Crystal	Space group	Case	Functional	Remark	Average volume per atom [Å³ per atom]	expt.
NiSnC	F4̄3m, cubic	-	MACE-MPA-0 (machine-learned potential)	-	14	-
Co₃NiSi₈	Pm3̄m, cubic	-	GGA-PBEsol	-	13	-
Sr₂CuO₂Br₂	I4/mmm, tetragonal	-1.2% equibiaxial strain in (100)	PBE+D4	-	19	unstrained Sr2CuO2Br2 (I4/mmm): volume 19.50 Å³/atom (diffraction)
Si₅C₃	Pm, monoclinic	+1% [100] uniaxial strain	rev-vdW-DF2	-	13	-
tetragonal La₂CoO₄	I4/mmm, tetragonal	-	GGA-PBE	-	13	La2CoO4 (Cmce): volume 13.50 Å³/atom (diffraction)
A15 Nb₃Pt	Pm3̄n, cubic	-	GGA-PBEsol	-	17	volume 17.13 Å³/atom (diffraction)
AlInO₃	R3c, rhombohedral	-1.6% equibiaxial strain in (0001)	GGA-PBEsol	-	10	-
Hg₄PbSiP₄	Amm2, orthorhombic	-	PET-OMAD-S (machine-learned potential)	doubtful: the cell's symmetry or starting geometry may have kept it from a lower structure	23	-
Pb₂Ge₂Se₃Te₃	Cm, monoclinic	+1.5% equibiaxial strain in (001)	DFT-LDA	-	26	-
Sn₂GeSi₃N₈	C2, monoclinic	+1.6% equibiaxial strain in (001)	GGA-PBE	-	12	-
MgZnO₂	P6̄m2, hexagonal	-0.5% equibiaxial strain in (101̄0)	GGA-PBEsol	-	11	-
TaSi₃C₄	P3m1, trigonal	+0.8% [0001] uniaxial strain	PET-MAD-S 1.6 (machine-learned potential)	-	11	-
Ge₂SiC₃	Cm, monoclinic	-	PET-OMat-S (machine-learned potential)	-	14	-
Rb₂MoHgF₆	Fm3̄m, cubic	-	GGA-PBEsol	-	22	-
Sc₃Al₂N₅	R3̄m, rhombohedral	-4.5% equibiaxial strain in (0001)	GGA-PBE	-	10	-
SnSi₄CGe₄	R3m, rhombohedral	-	MACE-MPA-0 (machine-learned potential)	-	21	-